lanthanum diselenide in No. 14 | a Pourbaix diagram (r2SCAN+rVV10, with tabulated energies of ions and oxides) | largest share of its atoms other than O and H that dissolve or leave as gas at pH 7 from −0.7 to 0.7 V: 100 % | volume of the solids with oxygen that it turns into where it is least stable at pH 7 from −0.7 to 0.7 V, over its own: 0.0 | largest driving force to decompose in water at pH 7 from −0.7 to 0.7 V: 1.13 eV per atom
nevskite (bismuth monoselenide) in No. 164 | a Pourbaix diagram (r2SCAN+rVV10, with tabulated energies of ions and oxides) | largest share of its atoms other than O and H that dissolve or leave as gas at pH 7 from −0.7 to 0.7 V: 50 % | volume of the solids with oxygen that it turns into where it is least stable at pH 7 from −0.7 to 0.7 V, over its own: 0.0 | largest driving force to decompose in water at pH 7 from −0.7 to 0.7 V: 0.68 eV per atom
Ag3NSeO3 in No. 161 | a Pourbaix diagram (r2SCAN, with tabulated energies of ions and oxides) | largest share of its atoms other than O and H that dissolve or leave as gas at pH 7 from −0.7 to 0.7 V: 40 % | volume of the solids with oxygen that it turns into where it is least stable at pH 7 from −0.7 to 0.7 V, over its own: 0.0 | largest driving force to decompose in water at pH 7 from −0.7 to 0.7 V: 2.07 eV per atom
BiIrSe in No. 31 | a Pourbaix diagram (r2SCAN+rVV10, with tabulated energies of ions and oxides) | largest share of its atoms other than O and H that dissolve or leave as gas at pH 7 from −0.7 to 0.7 V: 33 % | volume of the solids with oxygen that it turns into where it is least stable at pH 7 from −0.7 to 0.7 V, over its own: 0.0 | largest driving force to decompose in water at pH 7 from −0.7 to 0.7 V: 0.43 eV per atom
KAgHgTeSe in Cmc21 | a Pourbaix diagram (r2SCAN+rVV10, with tabulated energies of ions and oxides) | largest share of its atoms other than O and H that dissolve or leave as gas at pH 7 from −0.7 to 0.7 V: 60 % | volume of the solids with oxygen that it turns into where it is least stable at pH 7 from −0.7 to 0.7 V, over its own: 0.0 | largest driving force to decompose in water at pH 7 from −0.7 to 0.7 V: 0.46 eV per atom